Computed values

## Zn2AsBr (R3m), +0.75% shear strain between [0001] and [1-100]
HSE06 results
theoretical smallest valence-to-conduction band gap at the same k-point: 0.290 eV

## orthorhombic Ba₂YGaTe₅ (Cmc2₁), ε = -3.6% along [001], all other strain components zero
HSE06@PBE results
theoretical smallest valence-to-conduction band gap at the same k-point: 0.853 eV
measured: unstrained Ba2YGaTe5 (Cmc21): band gap = 1.08 eV (powder, diffuse reflectance)

## cubic barium chloride, [001] axis strained uniaxially by +1%
GW (G0W0@PBE) results
theoretical smallest valence-to-conduction band gap at the same k-point: 7.938 eV

## trigonal Pb₃SSe₂ (P3̄m1)
PBEsol results
theoretical smallest valence-to-conduction band gap at the same k-point: 0.174 eV

## rhombohedral strontium germanate (R32)
GLLB-SC results
theoretical smallest valence-to-conduction band gap at the same k-point: 3.344 eV
measured: SrGeO3 (cubic perovskite, Pm-3m): smallest direct gap = 3.5 eV

## rhombohedral Rb₂O₆IBr (R3m)
PBEsol results
theoretical smallest valence-to-conduction band gap at the same k-point: 3.153 eV

## tetragonal scheelite NaO₄I
PW91 results
theoretical smallest valence-to-conduction band gap at the same k-point: 2.150 eV

## monoclinic GeSiN₂O (Cm)
GW (G0W0@PBE) results
theoretical smallest valence-to-conduction band gap at the same k-point: 5.339 eV

## Zr₃S₂Se₄, isolated sheet
HSE06 results
theoretical smallest valence-to-conduction band gap at the same k-point: 1.524 eV

## ZnSe (P4/nmm)
LDA results
theoretical smallest valence-to-conduction band gap at the same k-point: 1.483 eV
measured: ZnSe (F-43m): band gap = 2.7 eV (p-type)

## hexagonal LiCaP (P6̄2m), +1% equibiaxial strain in (0001)
HSE06@PBE results
theoretical smallest valence-to-conduction band gap at the same k-point: 2.342 eV

## Mo₂SeS₃, isolated sheet, biaxial in-plane strain ε = -0.8%
HSE03 results
theoretical smallest valence-to-conduction band gap at the same k-point: 2.215 eV

## rhombohedral SrAl₂SnO₆ (R32)
PBE results
theoretical smallest valence-to-conduction band gap at the same k-point: 0.818 eV

## rocksalt magnesium selenide (Fm3̄m)
PBE0 results
theoretical smallest valence-to-conduction band gap at the same k-point: 4.309 eV
measured: MgSe (zinc blende, F-43m): band gap = 4.05 eV (300 K)

## WMoSTe3 (P3m1), +1% uniaxial strain along [1-100]
GLLB-SC results
theoretical smallest valence-to-conduction band gap at the same k-point: 0.737 eV

## cubic cesium aluminate (Fd3̄m)
SCAN results
theoretical smallest valence-to-conduction band gap at the same k-point: 5.046 eV

## Mg2SnGeO6 (R3)
PBE results
theoretical smallest valence-to-conduction band gap at the same k-point: 2.690 eV

## calcite-type scandium borate (R3̄c)
PBEsol results
theoretical smallest valence-to-conduction band gap at the same k-point: 4.231 eV

## WSeTe, isolated sheet, biaxial in-plane strain ε = +2.4%
HSE06@PBE results
theoretical smallest valence-to-conduction band gap at the same k-point: 1.463 eV

## hexagonal barium sulfide (P6₃/mmc), initially wurtzite
GW (G0W0@PBE) results
theoretical smallest valence-to-conduction band gap at the same k-point: 4.015 eV
measured: BaS (NaCl type, Fm-3m): smallest direct gap = 3.94 eV (single crystal, 2 K, direct gap at X point)

## rhombohedral InAlN₂ (R3m)
PBE0@PBE results
theoretical smallest valence-to-conduction band gap at the same k-point: 2.518 eV
measured: Al0.5In0.5N (alloy, wurtzite, P63mc): optical gap = 2.56 eV (film, sputtered on sapphire, degenerate n-type 10^20-10^21 cm-3, Burstein-Moss shifted)

## monoclinic In₅Ga₃Se₈ (C2), constrained to the In₅Ga₃Te₈ lattice
HSE06@PBE results
theoretical smallest valence-to-conduction band gap at the same k-point: 1.664 eV

## trigonal WMoTe₄ (P3̄m1), +2% equibiaxial strain in (0001)
HSE06@PBE results
theoretical smallest valence-to-conduction band gap at the same k-point: 1.281 eV

## 2H-WSSe, +5.4% shear deformation between [0001] and [112̄0]
r²SCAN results
theoretical smallest valence-to-conduction band gap at the same k-point: 1.840 eV
measured: WSSe (alloy, P63/mmc): optical gap = 1.77 eV (1 layer, micro-photoluminescence peak)